GeAsSe in Pnna, +1.5% uniaxial strain along [010]
functional: rVV10
elastic strain energy: 0.851 meV per atom
stress along the uniaxial loading direction (positive for tension): 0.686 GPa

orthorhombic PdSn
functional: HSE06
volume: 19.3 Å³/atom
experiment: volume = 18.74 Å³/atom (diffraction)

SrIrAl4Si2 in P4/mmm
functional: PET-OMAD-S (machine-learned potential)
remark: without LO-TO splitting
ω_max(Γ): 432 cm⁻¹

WSi5C6 in P3m1
functional: r2SCAN+SOC
volume: 10.8 Å³/atom